Computed values

Ta2O5 (Cmmm) | r²SCAN | volume per atom: 14 Å³ per atom; vs lab value: Ta2O5 (Pmmm): volume = 12.73 Å³/atom (diffraction)